At the DFT-r2SCAN level, a nanosheet of Bi1 Sb3 Te6 in #8 (2 layers) shows an electron affinity of 4.22 eV. At the DFT-PBEsol level, the (100) surface of GeTiO4 in Cmmm (12.8 Å film) shows a theoretical smallest direct gap of 1.585 eV. According to rev-vdW-DF2, the Lu_{Sc} defect in Co2 Nb1 Sb2 Sc1 in #160 (1 in 4) (remark: doubtful: it includes the strain energy of another functional's geometry) has a substitution energy of 0.30 eV. According to DFT-PBEsol, a neutral Ga vacancy (site 1 of 2) in defect chalcopyrite HgGa2Se4 in I-4 (35-atom cell) has a net spin moment of the cell of 0.998 μB and a largest spin moment on one atom of 0.146 μB. At the PBE+rVV10L level, the Ge_{Si} defect (next to 4 Hf and 4 Si) in C49 hafnium disilicide in #63 (25% Ge) shows a density of states within about 0.4 eV of the Fermi level of 0.260 states/eV per atom. When Ta2O5 (Pmmm) is measured, the volume is 12.73 Å³/atom (diffraction). At the DFT-r2SCAN level, Ta2O5 in Cm shows a volume of 12.8 Å³ per atom. At the DFT-PBEsol level, the (010) surface of AlBNP in Cm (7.7 Å film) shows an electron affinity of 4.15 eV. According to DFT-r2SCAN, Sc2 Si3 Y2 in #187 has an elastic constant C44 of 29.68 GPa. According to PET-OMat-S (machine-learned potential), the B_{N} defect (next to 6 W) in ordered W₀.₇₅Mo₀.₂₅N in #8 (1 in 12) has a substitution energy of -0.91 eV. Experiment gives bulk As2Te3 (C2/m) a band gap of 1.0 eV (298 K). According to r2SCAN+D3(BJ)-ATM, a nanosheet of arsenic telluride in #12 (1 layer) has a theoretical band gap of 0.81 eV. At the DFT-r2SCAN level, α-PbO2-type silica shows a hole mass (harmonic mean over directions) of 1.028 m_e. At the DFT-PBE level, a (100)-oriented surface of ordered Ge₀.₅Si₀.₅O₂ in #31 (8.4 Å film) (remark: doubtful: it includes the strain energy of another functional's geometry) shows a surface energy of 1.90 J/m². In the lab, MgFe2O4 (Fd-3m) shows an ordered moment of 2.48 μB (spinel, for Fe, Fe3+ on octahedral B site, 14 mol% Mg on A sites, neutron diffraction). According to DFT-PBEsol, magnesioferrite (magnesium ferrite) (remark: not the ground state) has a spin polarisation near the Fermi level of 3.19 % and a largest spin moment on one atom of 3.696 μB. As measured, bulk KF (rock-salt, Fm-3m) has a band gap of 11.0 eV (approximate). At the DFT-PBEsol level, a (001)-oriented surface of potassium fluoride in #225 (13.6 Å film) (remark: doubtful) shows a theoretical band gap of 5.97 eV. At the DFT-PBE level, a (112̄0)-oriented surface of Al1 Cu1 in #166 (9.7 Å film) shows a work function of 4.29 eV. At the MACE-MPA-0 (machine-learned potential) level, FePd in P-6m2 shows a shear modulus (Hill average) of 60.35 GPa, a Young's modulus (Hill average) of 161.5 GPa, an elastic constant C11 of 254.2 GPa, an elastic constant C12 of 140.2 GPa, an elastic constant C13 of 99.06 GPa and an elastic constant C33 of 310.7 GPa. As measured, InGaO3 (P63/mmc) has a volume of 11.42 Å³/atom (diffraction). At the DFT-PBEsol level, monoclinic InGaO3 in C2/m shows a volume of 12.4 Å³ per atom. At the DFT-PBEsol level, a (110)-oriented surface of δ′-dititanium nitride (4.4 Å film) shows a work function of 3.32 eV. According to rVV10, the V_{Nb}⁰ defect in Nb1 Se4 W1 in #187 (24-atom cell) has a mean outward shift of the defect site's first shell of neighbours of 0.022 Å and a largest shift of a host atom of 0.079 Å. According to revPBE, a (001)-oriented surface of Au3 Bi1 in #59 (12.3 Å film) (remark: doubtful: it includes the strain energy of another functional's geometry) has a surface energy of 0.23 J/m². At the DFT-PBEsol level, Cl3 In4 N3 in #8 shows a volume of 20.6 Å³ per atom. At the DFT-PBE level, the Oᵢ⁰ defect in manganese(II) oxide in #166 (under +4.5% of biaxial strain in the (0001) plane, 32-atom cell) shows a net spin moment of the cell of 0.000 μB and a largest spin moment on one atom of 3.945 μB. At the PET-MAD-S 1.6 (machine-learned potential) level, a (010)-oriented surface of N6 Sc5 Y1 in #65 (20.4 Å film) shows a surface energy of 1.60 J/m². In the lab, TiO2 (rutile, P42/mnm) shows a mean surface energy of 2.2 J/m² (calorimetry). According to SevenNet-l3i5 (machine-learned potential), the (100) surface of rutile TiO2 in P42/mnm (9.2 Å film) has a surface energy of 0.62 J/m². According to DFT-PBEsol, a (112̄0)-oriented surface of ordered CuGa₀.₅In₀.₅O₂ in #164 (7.8 Å film) has an ionization potential of 4.66 eV. According to DFT-HSE06, the Mg_{Zn} defect in B2 Ir2 Zn1 in #139 (1 in 5) has a theoretical gap between filled and empty levels of 0.000 eV. At the DFT-PBEsol level, a nanosheet of bismuth sulfide in #166 (2 layers) shows an electron affinity of 5.42 eV. At the DFT-PBEsol level, ordered TiV₂Ta₀.₅Nb₀.₅Si₄ in #38 shows a density of 5.882 g/cm³, a mean distance to the nearest neighbour of 2.564 Å, a lattice constant a of 7.982 Å, a lattice constant b of 5.979 Å, a lattice constant c of 9.442 Å and a mean distance from Nb to its 12 nearest neighbours of 2.748 Å. At the SCAN level, V4Co3Ni5Sn4 in P-43m (remark: doubtful: it includes the strain energy of another functional's geometry) shows an energy of mixing from VCo2Sn and VNi2Sn in the Fm-3m structure of 6.257 meV/atom. As measured, CdTe (F-43m) has a longitudinal speed of sound of 3.08 km/s, a transverse speed of sound of 1.7 km/s (zincblende, 300 K) and a Debye temperature of 158 K (from elastic constants, from measured elastic constants). According to PBE+D3, zinc-blende cadmium telluride in #216 has a longitudinal speed of sound in a polycrystal of 3.163 km/s, a transverse speed of sound in a polycrystal of 1.494 km/s and an elastic Debye temperature of 152.9 K. At the DFT-PBEsol level, ordered PdCd₁.₅Hg₀.₅Al in #6 shows a mean distance from Cd to its 10 nearest neighbours of 2.961 Å and a mean distance from Hg to its 10 nearest neighbours of 2.934 Å. According to DFT-HSE06, Pt1 Se1 Sn1 in #198 has a theoretical smallest direct gap of 1.049 eV.